Computed values

Task: estimate the MEAM (force field) result for Fe4Mn in R-3m.
Answer: cell volume per atom 11.9 Å^3/atom

Task: estimate the GGA-PBEsol result for NO3Sc3 in R-3m.
Answer: cell volume per atom 12.3 Å^3/atom

Task: estimate the PET-OMat-S (machine-learned potential) result for ScInAl4N6 in Cm.
Answer: cell volume per atom 12.0 Å^3/atom

Q: What does PET-MAD-S 1.6 (machine-learned potential) give for Al2PSb in P3m1 (at 3 GPa)?
A: The cell volume per atom is 23.8 Å^3/atom.

Q: What does GGA-PBEsol give for CuGa2 in Fm-3m?
A: The cell volume per atom is 15.8 Å^3/atom.
Experimentally, CuGa2 (P4/mmm) has a volume of 15.59 Å³/atom (diffraction).

Q: What does GGA-PBEsol give for AsGa3Sb2 in Imm2 ((001) plane strained biaxially by +2.4%)?
A: The cell volume per atom is 27.3 Å^3/atom.

Q: What does PBE+D3(BJ) give for InSb3Se3Te3 in Cm?
A: The cell volume per atom is 28.5 Å^3/atom.

Task: estimate the r2SCAN+D4 result for AgIn in P4/mmm ((001) plane strained biaxially by +3.6%).
Answer: cell volume per atom 20.7 Å^3/atom

Task: estimate the GGA-PBE result for GeIn2O7Si in Cm ((001) plane strained biaxially by +3%).
Answer: cell volume per atom 13.3 Å^3/atom

Q: What does GGA-PBEsol give for MgZn5O6 in P3m1 (+1.5% biaxial strain in the (10-10) plane)?
A: The cell volume per atom is 12.0 Å^3/atom.

Q: What does GGA-PBEsol give for MgSe4Zn3 in Cm?
A: The cell volume per atom is 23.3 Å^3/atom.

Task: estimate the non-SCC DFTB (tight binding) result for orthorhombic tridymite (O2Si) in C2221 (uniaxially strained by -1% along [010]).
Answer: cell volume per atom 13.9 Å^3/atom
Experimentally, unstrained O2Si (C2221) has a volume of 15.08 Å³/atom (diffraction).

Q: What does GGA-PBEsol give for Nb2TiVSi4 in Pmm2 (-1.2% uniaxial strain along [100])?
A: The cell volume per atom is 14.7 Å^3/atom.

Q: What does EAM (force field) give for AgTi2 in I4/mmm (uniaxially strained by +1.5% along [110])?
A: The cell volume per atom is 17.9 Å^3/atom.

Q: What does PET-MAD-S 1.6 (machine-learned potential) give for BiCaPZn2 in Pmmm?
A: The cell volume per atom is 23.4 Å^3/atom.

Q: What does GGA-PBE give for BSi2V in R3m?
A: The cell volume per atom is 12.5 Å^3/atom.

Task: estimate the EAM (force field) result for Al8Co3Cu3Ni2 in Pmm2 (external pressure of 10 GPa).
Answer: cell volume per atom 12.4 Å^3/atom

Q: What does PET-OMAD-S (machine-learned potential) give for WMoS6 in P4mm?
A: The cell volume per atom is 28.4 Å^3/atom.

Task: estimate the GGA-PBEsol result for IrAuAg2 in Pmm2.
Answer: cell volume per atom 16.1 Å^3/atom

Q: What does GGA-PBE give for ZnBiF6 in R-3 (-2.4% uniaxial strain along [0001])?
A: The cell volume per atom is 17.2 Å^3/atom.

Task: estimate the GGA-PBEsol result for O6RuSnSr2 in I4/m.
Answer: cell volume per atom 12.6 Å^3/atom

Q: What does PET-OMAD-S (machine-learned potential) give for orthorhombic PtSi (uniaxially strained by -0.8% along [001])?
A: The cell volume per atom is 14.8 Å^3/atom.
Experiment gives unstrained PtSi (Pnma) a volume of 14.79 Å³/atom (diffraction).

Task: estimate the PBE+D3(BJ) result for In2SSe in R3m.
Answer: cell volume per atom 27.8 Å^3/atom

Task: estimate the LDA result for Cd2F6Hg in Immm ((100) plane strained biaxially by +2%).
Answer: cell volume per atom 13.0 Å^3/atom

Task: estimate the PET-OMat-S (machine-learned potential) result for GaMn3 in Pm-3n.
Answer: cell volume per atom 11.6 Å^3/atom

Q: What does SevenNet-l3i5 (machine-learned potential) give for O9SnSr3Ti2 in P4/mmm?
A: The cell volume per atom is 12.8 Å^3/atom.

Q: What does AM05 give for cubic double perovskite Ba2BiO6Ta (uniaxially strained by +1% along [111])?
A: The cell volume per atom is 15.9 Å^3/atom.

Q: What does CHGNet 0.3.0 (machine-learned potential) give for AlAsGaP in Pmc21 (external pressure of 2 GPa)?
A: The cell volume per atom is 21.4 Å^3/atom.

Q: What does r2SCAN+rVV10 give for CrS2Se2Ta in P3m1?
A: The cell volume per atom is 19.3 Å^3/atom.

Task: estimate the rigid-ion Morse (force field) result for MgO2Zn in Pmn21 (uniaxially strained by +1% along [010]).
Answer: cell volume per atom 12.4 Å^3/atom

Q: What does EAM (force field) give for fluorite-type Al2Cu in Fm-3m?
A: The cell volume per atom is 15.2 Å^3/atom.
Experimentally, Al2Cu (I4/mcm) has a volume of 14.96 Å³/atom (diffraction).

Task: estimate the PET-OMAD-S (machine-learned potential) result for Sr4As2O in I4/mmm (-1.5% uniaxial strain along [110]).
Answer: cell volume per atom 26.5 Å^3/atom